formula  symmetry  system  functional  result  observed
AlB2-type Ga2Ba  -  -  vdW-DF2  density of states N(E) averaged over approximately EF ± 0.2 eV 0.640 states/eV per atom; avg. Fermi velocity vF 2.861 10⁵ m/s  -
rock-salt ScS  Fm-3m  uniaxial strain ε = +1.2% along [110]  r²SCAN  atomic volume 18 Å3/atom  unstrained ScS (Fm-3m): volume 17.23 Å³/atom (diffraction)
Al2In3P4Sb  Imm2  uniaxial strain ε = -1.6% along [100]  r²SCAN  atomic volume 25 Å3/atom  -
SrGeN2  I-42d  -  TASK  computed lowest direct band-gap energy E_dir 4.272 eV  -
Cd5Hg3S8  P3m1  -2% biaxial strain in the (0001) plane  HSE  strain perpendicular to the (0001) plane 1.785 %  -
TiSiO4  Cmmm  pressure: 10 GPa  revTPSS  computed lowest direct band-gap energy E_dir 1.092 eV  -
NiCo2Pt6Mg3  C2/m  -  r²SCAN  density of states N(E) averaged over approximately EF ± 0.4 eV 0.558 states/eV per atom; DOS spin polarization near EF -41.88 %; maximum zone-centre vibrational frequency of the computational cell 361.1 1/cm; largest on-site spin moment 2.197 μB; ΔH_mix relative to MgPt2Ni (Cmmm) and MgPt2Co (Cmmm) 6.204 meV atom⁻¹  -
SnZnCu2Se4  I-42m  (110) biaxial strain, ε = -2%  r²SCAN  energy relative to the unstrained structure 6.712 meV atom⁻¹; ⟨σ∥⟩ (tension positive) -2.368 GPa  -